At the PET-OMat-S (machine-learned potential) level, ordered PtNiSi0.5Ge1.5 (No. 6) shows a bulk modulus of 137 GPa.

At the SevenNet-0 (machine-learned potential) level, EuZn2PAs (P3m1) shows a bulk modulus of 60 GPa.

According to LAK, hexagonal nickel antimonide (input structure in space group P63/mmc) has a density of states within about 0.2 eV of the Fermi level of 0.441 states/eV per atom and a mean Fermi velocity of 6.672 10⁵ m/s.

At the DFT-PBEsol level, delta-AuSn (P63/mmc) (-2% uniaxial strain along [11-20]) shows a lowest optical phonon at the zone centre (negative if imaginary) of 53.72 cm⁻¹.

According to DFT-PBEsol, B2 FeTi (under biaxial strain of +3.6% in the (001) plane) (remark: without LO-TO splitting) has a highest zone-center phonon frequency of 221 cm⁻¹.

According to DFT-PBE, Ga4C (No. 166) ((0001) biaxial strain, ε_∥ = +1%, ε_⊥ = 0) has a density of states within about 0.4 eV of the Fermi level of 0.314 states/eV per atom, an energy relative to the unstrained cell of 1.126 meV/atom and a mean in-plane stress, positive in tension of 1.035 GPa.

As measured, unstrained Se (P3121) has a volume of 27.26 Å³/atom (diffraction). According to PBE+D3(BJ), Se (selenium) (No. 152) (under biaxial strain of +3% in the (0001) plane) has a volume of 25.6 Å³ per atom.

According to PET-OMat-S (machine-learned potential), CuMgO2 (No. 187) (remark: without LO-TO splitting) has a highest zone-center phonon frequency of 546 cm⁻¹.

According to DFT-PBE, ordered Sc0.6Ga0.4N (No. 12) (in the Sc3Al2N5 lattice) has a mean distance to the nearest neighbour of 2.113 Å and a mean distance from the Ga site to its 6 nearest neighbours of 2.163 Å.

According to MACE-MPA-0 (machine-learned potential), ZrZnLa2O6 (No. 148) has a lowest optical phonon at the zone centre (negative if imaginary) of -66.45 cm⁻¹.

According to DFT (LDA), Lu2GaScO6 (P-6m2) has a calculated band gap of 2.81 eV.

In the lab, CdHgO2 (C2/m) shows a volume of 15.04 Å³/atom (diffraction). According to PET-OMat-S (machine-learned potential), CdHgO2 (P3m1) has a volume of 17.9 Å³ per atom.